| crystal | symmetry | system | experiment | method | remark | result |
|---|---|---|---|---|---|---|
| trigonal ordered W₀.₅Mo₀.₅S₀.₅Te₁.₅ | P3m1 | tantalum-for-molybdenum substitution (TaMo), site fraction 1/4 | - | rev-vdW-DF2 | doubtful | ΔE_sub -0.74 eV |
| monoclinic Cd₃Mn₂Te₅ | Cm | - | - | revPBE | - | maximum atom-resolved spin moment 4.798 Bohr magnetons |
| tetragonal ordered Ba₀.₅Sr₀.₅HfO₃ | I4̄2m | (1 0 0) face, 11.6 Å slab | - | PBEsol | - | mean nearest-neighbour (NN) spacing 2.131 Å; slab thickness d between the centres of the outermost atoms 10.67 Å; minimum interatomic distance 1.928 Å |
| tetragonal Ba₃Zr₂O₇ | I4/mmm | neutral oxygen monovacancy (VO) (site 2 of 3), 24-atom simulation cell | - | HSEsol | doubtful | total spin magnetic moment of the cell 0.500 Bohr magnetons; maximum atom-resolved spin moment 0.036 Bohr magnetons |
| monoclinic PdNiSi₂ | P2₁/m | indium-for-palladium substitution (InPd), site fraction 1/8 | - | PBE | - | unit-cell edge length a 5.394 Å; b lattice parameter 3.509 Å; c-axis length 5.944 Å; mean distance between the dopant and its 10 nearest neighbours 2.753 Å; per-atom volume change ΔV/V_0 2.719 % |
| monoclinic CaCd₂C₃N₆ | C2/m | - | - | CHGNet 0.3.0 (machine-learned potential) | - | volume per atom 14.1 A^3/atom |
| cubic CrW | Pm3̄m | - | - | PET-OMat-S (machine-learned potential) | - | enthalpy of mixing ΔH_mix with respect to pure Im3̄m chromium and Im3̄m tungsten 26.86 meV/atom |
| trigonal Al₂NP | P3m1 | - | - | LAK | - | calculated band gap 0.23 eV |
| MoSeTe | - | two-dimensional structure | - | r²SCAN | - | unit-cell edge length a 3.382 Å; b lattice parameter 6.136 Å; thickness d from the bottommost to the topmost atom 3.905 Å |
| tetragonal HfWO₄ | P4/mmm | - | - | PBE | doubtful: it includes the strain energy of another functional's geometry | ΔH_f -2.45 eV per atom |
| monoclinic ordered Ta₀.₅Nb₀.₅Si₂ | P2 | tungsten-for-niobium substitution (WNb) (site 1 of 2), site fraction 1/6 | - | PBEsol | - | ΔE_sub 0.86 eV |
| hexagonal Mo₃TlTe₃ | P6₃/m | - | volume = 25.20 Å³/atom (diffraction) | PBE | - | volume per atom 27.6 A^3/atom |
| molybdenite (MoS₂) | P6₃/mmc | +2.4% biaxial strain in the (0001) plane | - | LDA | - | calculated widest band gap in the vicinity of the Fermi level 0.575 eV; calculated ε(lowest unoccupied) − ε(highest occupied) 0.575 eV |
| orthorhombic BaAg₂SnSe₄ | I222 | cadmium-for-silver substitution (CdAg), 25% Cd substitution | - | PBE | doubtful | mean distance between the dopant and its 2 nearest neighbours 2.643 Å |
| trigonal ordered Hg₀.₅Zn₀.₅Te | P3m1 | arsenic-for-tellurium substitution (AsTe) (next to 1 Hg and 3 Zn), site fraction 1/18 | - | LDA | - | calculated ε(lowest unoccupied) − ε(highest occupied) 0.000 eV |
| GdAl2GaO6 | Cm | - | - | PBEsol | - | volumetric mass density 5.403 g/cc; mean nearest-neighbour (NN) spacing 1.843 Å; unit-cell edge length a 12.53 Å; b lattice parameter 3.175 Å; c-axis length 5.923 Å; lattice parameter β (conventional cell) 100.4 ° |
| trigonal ordered CdBeS₁.₅Te₀.₅ | P3m1 | (112̄0) face, 9.8 Å slab | - | PBEsol | - | calculated minimum direct energy gap 1.363 eV |
| orthorhombic ordered Hf₀.₂₅Ti₀.₇₅ | Imm2 | (1 0 0) face, 4.5 Å slab | - | PET-OMat-S (machine-learned potential) | - | surface formation energy 1.70 J/m2 |
| monoclinic ordered Si₀.₅Ge₂.₅N₄ | Pm | neutral nitrogen monovacancy (VN) (site 2 of 8), 28-atom simulation cell | - | PBEsol | - | mean outward relaxation of the nearest neighbours around the defect -0.131 Å; maximum atomic displacement in the host lattice 0.324 Å |
| TaSTe | P-6m2 | Nb substituting for Ta (next to 6 Te), 12.5% Nb | - | rev-vdW-DF2 | doubtful: the cells may differ in a second way, such as a distortion that only some of them made, so their differences needn't come from the stated change | unit-cell edge length a 3.421 Å; c-axis length 13.31 Å; mean distance between the dopant and its 6 nearest neighbours 2.824 Å; per-atom volume change ΔV/V_0 0.055 % |
| wurtzite SiC | - | - | band gap = 3.2 eV (2H) | HSE06@PBE | - | calculated widest band gap in the vicinity of the Fermi level 3.176 eV; calculated ε(lowest unoccupied) − ε(highest occupied) 3.176 eV |
| BiSb3Te6 | Cm | - | - | PBE+D3(BJ) | - | unit-cell edge length a 15.32 Å; b lattice parameter 4.261 Å; c-axis length 9.610 Å; volumetric mass density 7.111 g/cc; mean nearest-neighbour (NN) spacing 2.923 Å; lattice parameter β (conventional cell) 94.29 ° |
| tetragonal ZrO₂ | P4₂/nmc | - | volume = 11.13 Å³/atom (diffraction) | SevenNet-l3i5 (machine-learned potential) | - | volume per atom 11.7 A^3/atom |
| MoSi2-type Ti2Zn | I4/mmm | (001) surface, 5.4 Å film | - | PBEsol | - | calculated band gap 0.00 eV |